Calculated properties

Crystal  Symmetry  measured  Method  Result
Ir2PtPdSi4  Pm  -  SevenNet-l3i5 (machine-learned potential)  average volume per atom 15.0 Å³/atom
trigonal Ti2V3MoN6  No. 156  -  MACE-MPA-0 (machine-learned potential)  average volume per atom 9.3 Å³/atom
4H-Ag  P63/mmc  volume 18.04 Å³/atom (diffraction)  SCC-DFTB (tight binding)  average volume per atom 19.3 Å³/atom
tetragonal LaAgTi2O6  No. 123  -  HSEsol  calculated energy gap 3.23 eV